First-principles data

Zn<sub>4</sub>SnSiO<sub>8</sub> in No. 82, neutral interstitial H, 28-site supercell
functional: DFT-PBEsol
calculated widest gap near the Fermi level: 1.573 eV
calculated gap between filled and empty levels: 0.000 eV

Na<sub>6</sub>MnTe<sub>4</sub> in No. 186
functional: DFT-PBEsol
calculated widest gap near the Fermi level: 1.242 eV
calculated gap between filled and empty levels: 1.242 eV

germanium carbide in No. 187
functional: DFT-HSE06
calculated widest gap near the Fermi level: 1.243 eV
calculated gap between filled and empty levels: 1.243 eV

K2NiF4-type potassium tetrafluoromanganate(II), neutral F-site vacancy (6-fold site), 28-site supercell
functional: DFT-PBEsol
calculated widest gap near the Fermi level: 0.585 eV
calculated gap between filled and empty levels: 0.380 eV

CdBe<sub>4</sub>S<sub>3</sub>Se<sub>2</sub> in No. 160, neutral Se on the S site (site 1 of 3), 40-site supercell
functional: B3LYP
calculated widest gap near the Fermi level: 3.627 eV
calculated gap between filled and empty levels: 3.627 eV

La<sub>3</sub>YO<sub>6</sub> in No. 156
functional: HSE06@PBE
calculated widest gap near the Fermi level: 5.811 eV
calculated gap between filled and empty levels: 5.811 eV

half-Heusler ScNiSb
functional: mBJ
calculated widest gap near the Fermi level: 0.262 eV
calculated gap between filled and empty levels: 0.262 eV
experimental value: band gap 0.38 eV (Arrhenius fit of resistivity)

tungsten trioxide in No. 14, O-site N (site 2 of 3), x_N = 4.17%
functional: optB86b-vdW
calculated widest gap near the Fermi level: 0.695 eV
calculated gap between filled and empty levels: 0.132 eV
experimental value: undoped WO3 (phase not stated): band gap 2.6 eV (direct)

BaCaTi<sub>2</sub>O<sub>6</sub> in No. 38, Ba-site Pb, 1 of 4 replaced
functional: DFT-r2SCAN
calculated widest gap near the Fermi level: 2.656 eV
calculated gap between filled and empty levels: 2.656 eV

zinc metasilicate in No. 155
functional: DFT (LDA)
calculated widest gap near the Fermi level: 3.384 eV
calculated gap between filled and empty levels: 3.384 eV

Pb5S3Se2 in R-3m, Ag substituting for Pb (next to 6 S), 20% Ag
functional: revTPSS
calculated widest gap near the Fermi level: 0.444 eV
calculated gap between filled and empty levels: 0.000 eV

2H beta-gallium selenide
functional: HSE06@PBE
calculated widest gap near the Fermi level: 1.563 eV
calculated gap between filled and empty levels: 1.563 eV
experimental value: band gap 2.0 eV

MgZnSe<sub>2</sub> in No. 156
functional: DFT-HSE06
calculated widest gap near the Fermi level: 2.855 eV
calculated gap between filled and empty levels: 2.855 eV

Ba<sub>2</sub>SrTi<sub>3</sub>O<sub>9</sub> in No. 6, neutral Ti-site vacancy (site 2 of 2), 30-site supercell
functional: DFT-r2SCAN
calculated widest gap near the Fermi level: 1.812 eV
calculated gap between filled and empty levels: 0.000 eV

Sc2YAl2N5 in R-3m
functional: AM05
calculated widest gap near the Fermi level: 0.287 eV
calculated gap between filled and empty levels: 0.287 eV

Cs<sub>2</sub>SnBr<sub>3</sub>I<sub>3</sub> in No. 42, I-site S (site 2 of 2), x_S = 16.7%
functional: DFT-HSE06
calculated widest gap near the Fermi level: 2.002 eV
calculated gap between filled and empty levels: 1.405 eV
net spin moment of the cell: 1 μB
largest spin moment on one atom: 0.378 μB
experimental value: undoped Cs2SnBr3I3 (cubic, Fm-3m): band gap 1.43 eV

barium metatantalate in No. 55
functional: DFT-PBEsol
calculated widest gap near the Fermi level: 2.861 eV
calculated gap between filled and empty levels: 2.861 eV
experimental value: BaTa2O6 (orthorhombic): band gap 4.1 eV

cubic potassium tantalate
functional: DFT-HSE06
calculated widest gap near the Fermi level: 3.503 eV
calculated gap between filled and empty levels: 3.503 eV
experimental value: band gap 3.6 eV (powder, diffuse reflectance absorption spectroscopy)

hafnium oxide, neutral Hf-site vacancy in a sheet, 36-site supercell
functional: DFT-PBE
calculated widest gap near the Fermi level: 4.493 eV
calculated gap between filled and empty levels: 0.000 eV

NiO in R-3m
functional: DFT-HSE06
calculated widest gap near the Fermi level: 4.514 eV
calculated gap between filled and empty levels: 4.514 eV
largest spin moment on one atom: 1.644 μB
experimental value: band gap 4.0 eV (powder, O K-edge x-ray emission and absorption), ordered moment 2 μB (rhombohedral, for Ni, neutron diffraction)

MgZnCl<sub>4</sub> in No. 12
functional: HSE06@PBE
calculated widest gap near the Fermi level: 5.859 eV
calculated gap between filled and empty levels: 5.859 eV

willemite-II silicon nitride in No. 220, N-site O, x_O = 6.25%
functional: DFT-PBEsol
calculated widest gap near the Fermi level: 3.630 eV
calculated gap between filled and empty levels: 0.000 eV
experimental value: undoped Si3N4 (amorphous): band gap 5.0 eV (approximate value)

TiSi<sub>5</sub>C<sub>6</sub> in No. 156, neutral Si on the C site (site 4 of 6), 48-site supercell
functional: HSEsol
calculated widest gap near the Fermi level: 0.356 eV
calculated gap between filled and empty levels: 0.356 eV

In<sub>4</sub>Te<sub>5</sub>S in No. 8, neutral Te-site vacancy (site 3 of 3), 30-site supercell
functional: r²SCAN+D4
calculated widest gap near the Fermi level: 1.161 eV
calculated gap between filled and empty levels: 1.161 eV

Al<sub>4</sub>TeSe<sub>2</sub>S in No. 156
functional: r²SCAN+D3(BJ)
calculated widest gap near the Fermi level: 0.893 eV
calculated gap between filled and empty levels: 0.893 eV

K<sub>3</sub>Ta<sub>2</sub>NbO<sub>9</sub> in No. 123
functional: DFT-HSE06
calculated widest gap near the Fermi level: 2.915 eV
calculated gap between filled and empty levels: 2.915 eV

MgZnO2 in P3m1
functional: DFT-HSE06
calculated widest gap near the Fermi level: 3.346 eV
calculated gap between filled and empty levels: 3.346 eV
experimental value: Mg0.5Zn0.5O (alloy): band gap 4.5 eV (film, metastable solid solution)

Zn<sub>2</sub>HfSnO<sub>6</sub> in No. 146, neutral Sn on the Hf site, 40-site supercell
functional: DFT-PBE
calculated widest gap near the Fermi level: 2.237 eV
calculated gap between filled and empty levels: 2.237 eV

Al3PAs2 in Imm2
functional: DFT-HSE06
calculated widest gap near the Fermi level: 2.116 eV
calculated gap between filled and empty levels: 2.116 eV

Ga<sub>2</sub>Al<sub>2</sub>PAs<sub>3</sub> in No. 115, P-site N, 1 of 4 replaced
functional: HSE06@PBE
calculated widest gap near the Fermi level: 1.160 eV
calculated gap between filled and empty levels: 1.160 eV

CaMgFeH<sub>6</sub> in No. 216, Fe-site Al, 1 of 4 replaced
functional: PW91
calculated widest gap near the Fermi level: 1.228 eV
calculated gap between filled and empty levels: 0.000 eV

Ge<sub>3</sub>Si<sub>3</sub>N<sub>8</sub> in No. 6
functional: PBE0@PBE
calculated widest gap near the Fermi level: 5.327 eV
calculated gap between filled and empty levels: 5.327 eV